In experiments on RbIO3 (R3m), the band gap is 4.0 eV (powder). With HSE06, we obtain for rhombohedral rubidium iodate in R3m a calculated least direct gap of 3.78 eV.